Simulation summary

According to CHGNet 0.3.0 (machine-learned potential), CoPuC₂ (Amm2, no. 38) (+1.5% biaxial strain in the (001) plane) has a V/N of 12.4 Å³ per atom.
At the DFT-r2SCAN level, B19 PtV (Pmma, no. 51) (at 2.5 GPa) shows a computed electronic band gap of 0.00 eV.
According to r2SCAN+D3(BJ), Nb₂WS₃Se₃ (P3m1, no. 156) has an enthalpy of formation of -0.89 eV atom⁻¹.
At the optB88-vdW level, Al₂Pd₂La (P4/nmm, no. 129) (+1.5% biaxial strain in the (001) plane) shows a strain-induced change in total energy of 1.600 meV atom⁻¹ and a mean in-plane normal stress in the tension-positive convention of 1.183 GPa.
At the MACE-MPA-0 (machine-learned potential) level, ScHf₂N (P6₃/mmc, no. 194) shows a V/N of 17.4 Å³ per atom.
At the PET-OMAD-S+D3(BJ) (machine-learned potential) level, Sc₃La₅Sb₈ (R-3m, no. 166) shows an enthalpy of formation of -1.02 eV atom⁻¹.
At the DFT-PBEsol level, Ga₄CoRuSc₃ (P-6, no. 174) shows a density of states within about 0.2 eV of the Fermi energy of 0.594 states/eV per atom.
According to DFT-PBEsol, Au₄W (I4/m, no. 87) (-1% uniaxial strain along [100]) has a V/N of 16.8 Å³ per atom.
At the SevenNet-0 (machine-learned potential) level, chalcopyrite ZnGeAs₂ (+2% biaxial strain in the (100) plane) shows a strain-induced change in total energy of 3.189 meV atom⁻¹ and a mean in-plane normal stress in the tension-positive convention of 1.099 GPa.
At the PET-OMat-S (machine-learned potential) level, Zn3HfSe2Br6 (P21/c) shows an enthalpy of formation of -1.05 eV atom⁻¹.
At the EAM (force field) level, Ta3W2Mo (Cmmm) (+0.5% biaxial strain in the (100) plane) shows a strain-induced change in total energy of 0.987 meV atom⁻¹ and a mean in-plane normal stress in the tension-positive convention of 1.895 GPa.
At the PBEsol+D3(BJ) level, alpha-CF4 (C2/c) (at 1 GPa) shows a V/N of 11.1 Å³ per atom. In experiments on CF4 (C2/c) at ambient pressure, the volume is 13.28 Å³/atom (diffraction).
According to DFT-PBEsol, TiLaNO₂ (Pmma, no. 51) (remark: doubtful: two programs disagree under PBEsol) has an electron band mass of 0.53 m₀.
According to SOGGA, ZnSiO₃ (Amm2, no. 38) has a Voigt–Reuss–Hill shear modulus of 42.91 GPa, a Young's modulus (Voigt–Reuss–Hill average) of 113.9 GPa, a Poisson's ratio from the Hill-averaged bulk and shear moduli of 0.327, a longitudinal sound velocity v_l (polycrystalline) of 6.798 km s⁻¹ and a polycrystalline transverse sound velocity of 3.448 km s⁻¹.
According to DFT-r2SCAN, VCo (Pm-3m, no. 221) has a V/N of 12.1 Å³ per atom.
According to DFT-r2SCAN, NbTaK₂O₆ (Cm, no. 8) (+2% uniaxial strain along [001]) has a longest O–neighbour distance in the first coordination sphere of 2.211 Å.